Computed values

* MgCuClBr3 in Cm, sheet, 1 layer: PBE+D3(BJ) cleavage energy E$_{cl}$ 0.2 J/m²
* tetragonal LaRhSi$_{3}$ in I4mm: GGA-PBEsol density of states within about 0.2 eV of the Fermi energy 0.354 states/eV per atom
* gamma-CuTi in P4/nmm, (100) surface plane, film 9.4 angstroms in thickness: PW91 density of states within about 0.2 eV of the Fermi energy 0.851 states/eV per atom
* cubic lithium arsenide in Pm$\bar{3}$m, (111) surface plane, film 4.5 angstroms in thickness: DFT-LDA (remark: doubtful: the gap is so narrow that the bands may be crossed or inverted) calculated lowest direct band-gap energy E$_{dir}$ 0.927 eV
* monoclinic magnesium metagermanate in C2/m, neutral Mg vacancy defect, 30-atom supercell: PBE+D3 total spin moment per cell 2 μB, maximum spin magnetic moment on a single atom 0.425 μB
* trigonal CdHgSeTe in P3m1, (11$\bar{2}$0) surface plane, film 11.4 angstroms in thickness: r²SCAN ionization potential (IP) 5.5 eV
* orthorhombic CrVO4 in Cmcm: GGA-PBE unit cell dimension a 5.585 angstrom, unit-cell edge length b 8.355 angstrom, unit-cell edge length c 6.103 angstrom, density 3.893 g/cm3, average nearest-neighbor distance ⟨d$_{NN}$⟩ 1.763 angstrom, mean separation ⟨d⟩ between chromium and its 6 closest neighbors 1.992 angstrom; vs measured: a = 5.589, b = 8.252, c = 5.993 Å (on the paper's own axes)
* orthorhombic Hf$_{2}$O$_{8}$SiSn in Pmmm, Al incorporated on the Hf sublattice (site 2 of 2), 1/6 substitution: GGA-PBE (remark: doubtful: the moment doesn't fit the electron count, so bands are partly filled on this k-mesh) calculated maximum gap around the Fermi energy 2.199 eV, calculated E$_{gap}$ (HOMO-LUMO) 0.000 eV
* VTaNbC3 in P-1, neutral C vacancy (next to 2 Nb, 1 Ta and 3 V), 24-atom cell: r²SCAN density of states within about 0.4 eV of the Fermi energy 0.390 states/eV per atom
* B3N2P in Cm, Al substituting for B (site 4 of 6), 1 in 18: HSE06@PBE calculated maximum gap around the Fermi energy 1.563 eV, calculated E$_{gap}$ (HOMO-LUMO) 1.563 eV
* rhombohedral Cd$_{4}$In$_{4}$NO$_{15}$Sc$_{4}$ in R3m: DFT-LDA maximum spin magnetic moment on a single atom 0.457 μB
* vacancy-ordered double perovskite rubidium hexachlorotitanate in Fm$\bar{3}$m, (111) surface plane, film 5.7 angstroms in thickness: GGA-PBEsol ionization potential (IP) 6.7 eV